Computed values

* GaSb, (001) biaxial strain, ε = -2%: DFT (PBE) ΔE vs. the undeformed cell 6.064 meV/atom, mean biaxial stress (tension positive) -1.671 GPa
* RuIrAgTi (P3m1): DFT (PBEsol) density ρ 12.52 g/cm^3, ⟨dNN⟩ 2.676 angstrom, cell parameter a 2.739 angstrom, c-axis length 9.164 angstrom, average distance from the Ti site to its 12 nearest neighbors 2.776 angstrom
* W2Ta (I4/mmm), on the lattice of W2Mo: DFT (PBEsol) room-temperature resistivity 3 uOhm cm
* NaHF2 (I4/mcm, No. 140): PET-OMAD-S (machine-learned potential) compression modulus 37 GPa
* NaN3 (R-3m, No. 166): DFT (PBEsol) static εr 5; vs experimental value: static permittivity 6.4
* AgCuSn2 (P-3m1, No. 164): DFT (PBE) cell volume per atom 22 Å3/atom
* AlAs, (111) biaxial strain, ε = +0.8%: DFT (PBEsol) cell volume per atom 23 Å3/atom; vs experimental value: unstrained AlAs (F-43m): volume 22.67 Å³/atom (diffraction)
* CdPbS2 (P-4m2, No. 115), same cell size and shape as CdHgS2: PBE0 calculated direct band gap 2.336 eV
* antifluorite Li2O, pressurized to 5 GPa: DFT (PBEsol) compression modulus 103 GPa; vs experimental value: Li2O (anti-fluorite, Fm-3m) at ambient pressure: bulk modulus 90 GPa
* cubic BN, pressurized to 20 GPa: DFT (PBE) calculated direct band gap 9.021 eV; vs experimental value: BN (hexagonal (h-BN), P63/mmc): smallest direct gap 6.45 eV (film, doped, 300 K, photocurrent excitation spectroscopy)
* rocksalt ZrN, pressurized to 5 GPa: MS2 mean density of states in a window of roughly ±0.2 eV centred on EF 0.317 states/eV per atom, Fermi-surface average of vF 10.59 10⁵ m/s
* cubic ZrC: DFT (PBEsol) cell volume per atom 13 Å3/atom; vs experimental value: volume 12.98 Å³/atom (298 K, diffraction)